compound  space group  case  lab value  theory  remark  result
Zr4VC3N2  R-3m  -  -  PET-OMAD-S (machine-learned potential)  -  shear modulus (VRH average) 162.0 GPa; VRH Young's modulus 397.7 GPa; elastic stiffness coefficient c11 443.9 GPa; elastic stiffness coefficient c12 123.2 GPa; elastic stiffness coefficient c13 156.9 GPa; elastic stiffness coefficient c33 425.2 GPa
monoclinic Al4CuRu  C2/m, No. 12  -  -  DFT-LDA  -  average DOS within approximately ±0.2 eV of the Fermi level 0.213 states/eV per atom
monoclinic Si2H2Cl4  P2_1/c, No. 14  +1.5% uniaxial deformation along [001]  -  MS-PBEl  doubtful  harmonic mean of the directional hole effective masses 7.734 m_e
orthorhombic PdNi3  Imm2, No. 44  -  Ni0.75Pd0.25 (alloy, Fm-3m): saturation moment per atom = 0.59 μB  r2SCAN meta-GGA  -  magnetic moment 0.7 Bohr magnetons per atom
rhombohedral SnInPd4Mn2  R-3m, No. 166  (0001)-layered antiferromagnetic order  -  DFT (PBEsol)  -  average DOS within approximately ±0.4 eV of the Fermi level 0.473 states/eV per atom; largest on-site spin moment 3.882 μB; energy referenced to the solution from a ferromagnetic initial guess 17.76 meV per Mn atom
monoclinic SnTa2Te6  C2/m, No. 12  -  -  rVV10  -  average of the 6 shortest interatomic distances from the Sn site 3.024 Å
orthorhombic ordered Mg0.4Cd0.2Hg0.4Te  C222_1, No. 20  -  -  r²SCAN+rVV10  -  harmonic mean of the directional hole effective masses 0.227 m_e; energy relative to the ordered C222 structure -0.003 meV per atom
orthorhombic ordered Sc0.25In0.5Ga0.25N  Cmmm, No. 65  -  -  HSE06 hybrid DFT  doubtful  harmonic mean of the directional hole effective masses 0.440 m_e
Ti4Pt5Al  P4/mmm  -  -  PET-OMat-S (machine-learned potential)  -  K0 185 GPa
Ca3La3As2PS3  Cm  on the lattice of Ca3Y3As2PS3  -  r²SCAN+D3(BJ)  -  harmonic mean of the directional hole effective masses 0.567 m_e
Cd8Al  I4/mmm  -  -  HSE06 hybrid DFT  -  enthalpy of formation 0.0 eV atom⁻¹
orthorhombic BiYLa3Sb3  Amm2, No. 38  -  -  r2SCAN meta-GGA  -  average DOS within approximately ±0.2 eV of the Fermi level 0.087 states/eV per atom
tetragonal Ni2B (dinickel boride)  I4/mcm, No. 140  -  volume = 8.82 Å³/atom (diffraction)  BEEF-vdW  -  mean atomic volume 9 Å3/atom
MoTlF6  Fm-3m  -  -  r2SCAN meta-GGA  -  density 3.378 g/cm^3; mean distance to the closest neighbouring atom 2.004 Å; lattice parameter along the a axis 9.339 Å; average of the 6 shortest interatomic distances from the Tl site 2.776 Å
cubic GaSb (gallium antimonide)  Pa-3, No. 205  +1.6% biaxial strain parallel to (111)  -  DFT (PBEsol)  -  mean atomic volume 27 Å3/atom
monoclinic In3Te2S2  C2/m, No. 12  -  -  MACE-MPA-0 (machine-learned potential)  -  shear modulus (VRH average) 9.90 GPa; VRH Young's modulus 26.98 GPa; Poisson's ratio (Hill) 0.363; longitudinal wave velocity of the polycrystalline aggregate 2.938 km/s; polycrystalline shear wave velocity 1.363 km/s; Debye characteristic temperature from elastic data 147.8 K
orthorhombic NiGe  Pnma  -  -  DFT (PBEsol)  -  average DOS within approximately ±0.2 eV of the Fermi level 0.300 states/eV per atom
tetragonal Cu2CaAs2  P4/nmm, No. 129  -  -  DFT (PBEsol)  -  spectral reflectance at 589 nm 43.01 %; n at 589 nm 3.470; n at 193 nm 1.676; optical extinction coefficient at a wavelength of 193 nm 2.285
SnMo2S8  C2/m  -  -  r²SCAN+rVV10  -  enthalpy of formation -0.3 eV atom⁻¹
rhombohedral InZnAsS  R3m, No. 160  constrained to the CdInAsS lattice  -  B1WC  -  calculated minimum direct band gap 0.592 eV
hexagonal YTeF  P6_3/mmc, No. 194  -  -  DFT (PBEsol)  -  harmonic mean of the directional hole effective masses 0.267 m_e
NbCo4Al3  I4/mmm  -  -  r²SCAN+SOC  -  magnetic moment 0.3 Bohr magnetons per atom
tetragonal Ni3Rh3IrMo  P-4m2, No. 115  -  -  HSE06 hybrid DFT  -  average DOS within approximately ±0.2 eV of the Fermi level 0.912 states/eV per atom
cubic AuV  Pm-3m, No. 221  -  -  r2SCAN meta-GGA  doubtful  average DOS within approximately ±0.2 eV of the Fermi level 0.873 states/eV per atom
tetragonal Zn3Sn2CuO6  P4mm, No. 99  -  -  r²SCAN+rVV10  -  density 5.647 g/cm^3; mean distance to the closest neighbouring atom 2.030 Å; lattice parameter along the a axis 3.853 Å; lattice constant c 11.75 Å; average of the 4 shortest interatomic distances from the Cu site 1.948 Å
Zr3Pt2Se10  C2/m  -  -  HSE06+D3(BJ)  -  calculated minimum direct band gap 1.075 eV
monoclinic Sb2O3 (antimony(III) oxide)  P2_1/m, No. 11  P = 6 GPa  -  LDA (VWN)  -  electron effective mass m* 0.61 m_e
monoclinic Ti3TaP4  C2, No. 5  P = 4 GPa  -  r2SCAN meta-GGA  -  average DOS within approximately ±0.2 eV of the Fermi level 0.858 states/eV per atom
PtZnPb2O6  R3  R3 order with 40% unlike pairs  -  r2SCAN meta-GGA  doubtful: it includes the strain energy of another functional's geometry  enthalpy of formation -1.1 eV atom⁻¹
NaLiBeGeSe4  I-4  -  -  DFT-LDA  -  calculated minimum direct band gap 2.244 eV
monoclinic PtVTiS6  Cm, No. 8  -  -  MS-B86bl  -  magnetic moment 0.1 Bohr magnetons per atom
orthorhombic Mo4TaCo  Cmmm, No. 65  constrained to the TiTaMo4 lattice  -  AM05  -  average DOS within approximately ±0.2 eV of the Fermi level 1.082 states/eV per atom; spin polarisation of the electronic states near the Fermi level 7.62 %; largest on-site spin moment 1.458 μB